Computed values

Formula, Case, measured, Functional, V/N [Å^3/atom]
brookite TiO2, +0.5% biaxial strain in the (001) plane, unstrained TiO2 (Pbca): volume 10.72 Å³/atom (diffraction), GFN1-xTB (tight binding), 9.7